Simulation summary

Q: What does MACE-MPA-0 (machine-learned potential) give for rhombohedral AsBiLi₂O₆ in R3 (remark: without LO-TO splitting)?
A: The highest optical phonon frequency at Γ is 594 cm⁻¹.

Q: What does PBE+D3(BJ) give for rhombohedral ordered InTe₀.₅Se₀.₅ in R3m (remark: without LO-TO splitting)?
A: The highest optical phonon frequency at Γ is 209 cm⁻¹.

Q: What does PET-MAD-S 1.6 (machine-learned potential) give for Na4GeCS6 in Cm (remark: without LO-TO splitting)?
A: The highest optical phonon frequency at Γ is 954 cm⁻¹.

Task: estimate the DFT (PBEsol) result for Li2PdAl in F-43m (remark: without LO-TO splitting).
Answer: highest optical phonon frequency at Γ 438 cm⁻¹

Q: What does DFT (PBEsol) give for YAgTe2 in P-421m (-1% uniaxial strain along [110]) (remark: without LO-TO splitting)?
A: The highest optical phonon frequency at Γ is 184 cm⁻¹.

Task: estimate the PET-OMat-S (machine-learned potential) result for Ti2WNiSi4 in Pm (remark: without LO-TO splitting).
Answer: highest optical phonon frequency at Γ 449 cm⁻¹

Task: estimate the DFT (PBEsol) result for rhombohedral HKO₆V₂ in R3 (remark: without LO-TO splitting).
Answer: highest optical phonon frequency at Γ 1219 cm⁻¹

Task: estimate the DFT (PBEsol) result for wurtzite MgTe in P6₃mc (biaxially strained by +2% in the (112̄0) plane, cell otherwise fixed) (remark: without LO-TO splitting).
Answer: highest optical phonon frequency at Γ 249 cm⁻¹

Q: What does PBE+D3 give for hexagonal close-packed Li (remark: without LO-TO splitting)?
A: The highest optical phonon frequency at Γ is 345 cm⁻¹.

Task: estimate the DFT (PBEsol) result for MgCdS2 in P3m1 (-3% uniaxial strain along [11-20], other dimensions held) (remark: without LO-TO splitting).
Answer: highest optical phonon frequency at Γ 351 cm⁻¹

Q: What does DFT (PBE) give for wurtzite Si₀.₅Ge₀.₅ (remark: without LO-TO splitting)?
A: The highest optical phonon frequency at Γ is 397 cm⁻¹.
Experiment gives Si0.5Ge0.5 (diamond-type random alloy, Fd-3m) a highest zone-centre phonon of 490 cm⁻¹ (film, 300 K, Raman scattering).

Q: What does DFT (PBEsol) give for tetragonal ordered MgS₀.₅Se₀.₅ in P4̄m2 (-1% uniaxial deformation along [110]) (remark: without LO-TO splitting)?
A: The highest optical phonon frequency at Γ is 328 cm⁻¹.

Q: What does DFT (PBE) give for wurtzite InN (remark: without LO-TO splitting)?
A: The highest optical phonon frequency at Γ is 540 cm⁻¹.
As measured, InN (F-43m) has a highest zone-centre phonon of 457 cm⁻¹ (film, Raman scattering).

Q: What does SevenNet-l3i5 (machine-learned potential) give for trigonal Pt₂Rh in P3̄m1 (remark: without LO-TO splitting)?
A: The highest optical phonon frequency at Γ is 176 cm⁻¹.

Q: What does MACE-MPA-0 (machine-learned potential) give for rhombohedral MoO₁₂Y₆ in R3̄ (remark: without LO-TO splitting)?
A: The highest optical phonon frequency at Γ is 727 cm⁻¹.

Q: What does revPBE give for hexagonal-diamond Ge in P63/mmc (remark: without LO-TO splitting)?
A: The highest optical phonon frequency at Γ is 273 cm⁻¹.
As measured, Ge (P63/mmc) has a highest zone-centre phonon of 299 cm⁻¹ (4-layer polytype, powder, Raman).

Q: What does PBE+U give for orthorhombic HfO₈SiZr₂ in Cmm2 (remark: without LO-TO splitting)?
A: The highest optical phonon frequency at Γ is 786 cm⁻¹.

Q: What does DFT (r2SCAN) give for L12 TaCo3 in Pm-3m (remark: without LO-TO splitting)?
A: The highest optical phonon frequency at Γ is 276 cm⁻¹.

Q: What does PET-MAD-S 1.6 (machine-learned potential) give for trigonal As₂Ga₃InSb₂ in P3m1 ((0001) in-plane biaxial strain of +2.4%) (remark: without LO-TO splitting)?
A: The highest optical phonon frequency at Γ is 248 cm⁻¹.

Task: estimate the DFT (PBEsol) result for tetragonal Al₂NbNi in I4̄m2 ((001) in-plane biaxial strain of +1.5%) (remark: without LO-TO splitting).
Answer: highest optical phonon frequency at Γ 372 cm⁻¹

Q: What does PET-MAD-S 1.6 (machine-learned potential) give for rock-salt LiCl in Fm-3m (-2% biaxial strain in the (001) plane) (remark: without LO-TO splitting)?
A: The highest optical phonon frequency at Γ is 234 cm⁻¹.
Experimentally, LiCl (Fm-3m) has a highest zone-centre phonon of 201 cm⁻¹ (film, far-infrared transmission).

Q: What does DFT (PBEsol) give for hexagonal ordered Mg₀.₅Zn₀.₅O in P6̄m2 (+0.8% uniaxial deformation along [0001]) (remark: without LO-TO splitting)?
A: The highest optical phonon frequency at Γ is 514 cm⁻¹.

Q: What does rigid-ion Morse (force field) give for Al4SnO8 in C2/m (remark: without LO-TO splitting)?
A: The highest optical phonon frequency at Γ is 909 cm⁻¹.

Task: estimate the DFT (PBEsol) result for wurtzite CdSe in P6₃mc ((112̄0) in-plane biaxial strain of -1.6%) (remark: without LO-TO splitting).
Answer: highest optical phonon frequency at Γ 190 cm⁻¹